Crystal & Space group & Theory & Result & measured \\
\hline
InRuSbO6 & P42nm & r2SCAN & electrons per atom (filled shells, In 5s) 0.5; band centre from the valence band top (filled shells, In 5s) -6.32 eV; electrons per atom (filled shells, In 5p) 0.7; band centre from the valence band top (filled shells, In 5p) -4.82 eV; electrons per atom (filled shells, Ru 4d) 5.8; band centre from the valence band top (filled shells, Ru 4d) -3.29 eV & - \\
rhombohedral Ni$_{2}$Pt$_{3}$ & R-3m & r2SCAN & resistivity times mean free path along worst axis 54.3 ×10⁻¹⁶ Ω m² & - \\
Sc8CoZn3 & P63mc & r2SCAN & nearest neighbours (Sc–Co) 2.46 Å; nearest neighbours (Sc–Zn) 2.76 Å & - \\
tetragonal Au$_{3}$GeSr & P4/nmm & r2SCAN & volume 22.1 Å³/atom & volume = 21.61 Å³/atom (173 K, diffraction) \\